Simulation summary

crystal & space group & expt. & theory & remark & result \\
\hline
TaZn$_{3}$ & P$\bar{6}$m2 & - & AM05 & doubtful: it includes the strain energy of another functional's geometry & formation enthalpy 0.1 eV atom⁻¹ \\
AlSb & P4$_{2}$/mnm & AlSb (F-43m): volume = 28.86 Å³/atom (diffraction) & DFT (PBEsol) & - & mean atomic volume 31 Å³/atom \\